Calculated properties

In experiments on BN (F-43m), the volume is 5.91 Å³/atom (diffraction). We ran DFT-LDA on r-BN and found that its volume is 8.5 Å³ per atom.
We ran PET-OMat-S (machine-learned potential) on BeZn3S4 in I-42m and found that its volume is 18.6 Å³ per atom.